Simulation summary

Chlorine substituting for bromine in a sheet of CaOBr (1 out of 8) was studied in r²SCAN+rVV10 (remark: doubtful), where its ionization energy equals 7.72 eV.
Within DFT-HSE06, the monoclinic GdNbO$_4$ (010) surface (#15) (film thickness 16.5 Å) is found to have an ionization energy of 8.06 eV.
Within DFT-r2SCAN, the (001) surface of Ba2SnTe3 (C2/c) (4.5 Å film) is found to have an ionization energy of 3.98 eV.
the tetragonal Ag$_3$AsS$_4$ (100) surface (#121) (film thickness 5.6 Å) was studied in DFT-HSE06, where its ionization energy equals 6.53 eV.
Within DFT-r2SCAN, the tetragonal ordered Cd$_{0.5}$Hg$_{0.5}$Te (110) surface (#122) (film thickness 6.9 Å) is found to have an ionization energy of 5.28 eV.
A (11-20) film of KIrS$_2$ (around 11 Å in thickness, indices relative to the ordered structure's axes, outermost K exchanged for Ag) was studied in DFT-HSE06, where its ionization energy equals 5.54 eV.
Within BEEF-vdW, a (11-20) film of ZnSnSbBi (around 9 Å in thickness, indices relative to the ordered structure's axes, outermost Bi exchanged for P) is found to have an ionization energy of 4.88 eV.
A sheet of monoclinic WMoSe$_2$Te$_2$ (#8) (3-layer) was studied in r²SCAN+D3(BJ) (remark: doubtful), where its ionization energy equals 4.93 eV.
Within DFT-PBEsol, the tetragonal Na$_2$HgSnSe$_4$ (100) surface (#82) (film thickness 13.5 Å) is found to have an ionization energy of 5.56 eV.
Within LDA+U, the rhombohedral CuAlF$_6$ (11-20) surface (#148) (film thickness 4.8 Å) is found to have an ionization energy of 10.30 eV.
the fluorite CeO$_2$ (111) surface (film thickness 15.6 Å) was studied in optB88-vdW, where its ionization energy equals 6.45 eV. In experiments on CeO2 (Fm-3m), the ionisation energy is 7.7 eV (film, (111) face, photoelectron spectroscopy).
Within HSE03+SOC, the rhombohedral YScO$_3$ (10-11) surface (#148) (film thickness 18.2 Å) is found to have an ionization energy of 5.40 eV.